Computed values

Calculations on BeCd$_3$S$_2$Se$_2$ [No. 160] with PET-OMAD-S (machine-learned potential) yield a mean atomic volume of 24 A^3/atom.
Calculations on Ca$_2$Sn$_2$GeP [No. 99] with r²SCAN yield a mean atomic volume of 27 A^3/atom.
With r²SCAN, we obtain for HfZrB$_4$ [No. 71] a mean atomic volume of 10 A^3/atom.
With r²SCAN, we obtain for La$_6$As$_3$PSe$_2$ [No. 5] a mean atomic volume of 29 A^3/atom.
Calculations on AgCuZn$_2$ [No. 194] with PET-MAD-S 1.6 (machine-learned potential) yield a mean atomic volume of 15 A^3/atom.
Experiment gives CuGaS2 (I-42d) a volume of 18.75 Å³/atom (diffraction). Calculations on chalcopyrite copper gallium disulfide with MS-PBEl yield a mean atomic volume of 19 A^3/atom.
With GGA-PBEsol, we obtain for Ca$_2$Cu$_3$ [No. 71] a mean atomic volume of 19 A^3/atom.
With LDA, we obtain for NbW$_2$MoSi$_8$ [No. 65] a mean atomic volume of 13 A^3/atom.
With MACE-MPA-0 (machine-learned potential), we obtain for Sr2ScNbO6 [C2/m] a mean atomic volume of 14 A^3/atom.
Calculations on RbIr2As2 [I4/mmm] with r²SCAN yield a mean atomic volume of 23 A^3/atom.
With PBEsol+D3(BJ), we obtain for Si$_2$SeS$_3$ [No. 5] a mean atomic volume of 21 A^3/atom.
With HSE, we obtain for BeCu2SnTe4 [I-4] (-1.6% uniaxial strain along [100]) a mean atomic volume of 27 A^3/atom.
Calculations on Hf$_2$WNi [No. 123] with r²SCAN yield a mean atomic volume of 17 A^3/atom.
Calculations on YGe2 [P21/m] with MACE-MPA-0 (machine-learned potential) yield a mean atomic volume of 22 A^3/atom.
With HSE12s, we obtain for Zr$_2$Te [No. 164] a mean atomic volume of 24 A^3/atom.
With GGA-PBEsol, we obtain for CsBrF$_2$ [No. 166] ((0001) plane strained biaxially by -0.75%) a mean atomic volume of 23 A^3/atom.
With GFN1-xTB (tight binding), we obtain for InAl$_2$P$_3$ [No. 71] a mean atomic volume of 18 A^3/atom.
Calculations on GeTe2 [P42/mnm] with r²SCAN yield a mean atomic volume of 31 A^3/atom.
With GGA-PBEsol, we obtain for KSrMg$_4$ [No. 216] a mean atomic volume of 32 A^3/atom.
Calculations on Ga$_2$Al$_2$N$_3$P [No. 156] ((0001) plane strained biaxially by +1.6%) with r²SCAN yield a mean atomic volume of 13 A^3/atom.
With PET-OMAD-S (machine-learned potential), we obtain for Al5P4As [I-4m2] (-2.4% uniaxial strain along [100]) a mean atomic volume of 21 A^3/atom.
Calculations on PtNi2Ga [P4/mmm] with MACE-MPA-0 (machine-learned potential) yield a mean atomic volume of 13 A^3/atom.
With GGA-PBEsol, we obtain for Li$_2$PbGeTe$_4$ [No. 121] a mean atomic volume of 29 A^3/atom.
With PET-OMAD-S (machine-learned potential), we obtain for KAgTe [No. 129] a mean atomic volume of 29 A^3/atom.
Calculations on Ti$_2$AgAl$_3$ [No. 156] with AM05 yield a mean atomic volume of 16 A^3/atom.
Calculations on Ba$_2$SrCa [No. 216] with LAK yield a mean atomic volume of 58 A^3/atom.
Calculations on Ca$_3$S$_2$Se [No. 71] with r2SCAN-L yield a mean atomic volume of 24 A^3/atom.
With GGA-PBEsol, we obtain for Cu$_3$AgCl$_4$ [No. 121] ((001) plane strained biaxially by -0.8%) a mean atomic volume of 20 A^3/atom.
Calculations on tetragonal AlCdIr4Si2Sr4 [I4mm] with PET-OMat-S (machine-learned potential) yield a mean atomic volume of 24 A^3/atom.
Calculations on AgSnP [No. 160] with r²SCAN yield a mean atomic volume of 27 A^3/atom.
With PET-OMAD-S (machine-learned potential), we obtain for Mo$_2$Al$_2$C [No. 194] a mean atomic volume of 14 A^3/atom.
With HSE, we obtain for HfRuCoSi [No. 216] a mean atomic volume of 14 A^3/atom.